GaAlSb2 (R3m) (+1% biaxial strain in the (0001) plane) was studied in PBE, where its cell parameter a equals 4.446 Å, its lattice parameter c equals 21.45 Å, its mass per unit volume equals 4.617 g/cc, its mean nearest-neighbour (NN) spacing equals 2.699 Å, its shortest center-to-vertex distance in the Ga coordination polyhedron equals 2.697 Å and its distance from gallium to the furthest atom in its first coordination sphere equals 2.713 Å.
Measurements on unstrained Fe5B2Si (tetragonal Cr5B3-type, I4/mcm) find a = 5.556, c = 10.348 Å (X-ray powder diffraction). Fe₅B₂Si (I4/mcm, tetragonal) (+1.5% uniaxial strain along [001]) was studied in PBE, where its cell parameter a equals 5.505 Å, its lattice parameter c equals 10.49 Å, its mass per unit volume equals 6.874 g/cc, its mean nearest-neighbour (NN) spacing equals 2.108 Å, its shortest center-to-vertex distance in the Fe coordination polyhedron equals 2.151 Å and its distance from iron to the furthest atom in its first coordination sphere equals 2.622 Å.